Calculated properties

* ordered KRhSe$_{0.5}$S$_{1.5}$ (Cm): DFT-PBEsol V/N 20 Å^3/atom
* PtAg$_2$Cu$_3$ intermetallic (Pmmm): EAM (force field) V/N 14 Å^3/atom
* ZrGeO$_4$ (I4$_1$/amd): r2SCAN+rVV10 V/N 12 Å^3/atom; vs experiment: ZrGeO4 (I41/a): volume = 10.41 Å³/atom (diffraction)
* ordered Bi$_2$Se$_{1.5}$Te$_{1.5}$ (Cm): PET-MAD-S 1.6+D3(BJ) (machine-learned potential) V/N 32 Å^3/atom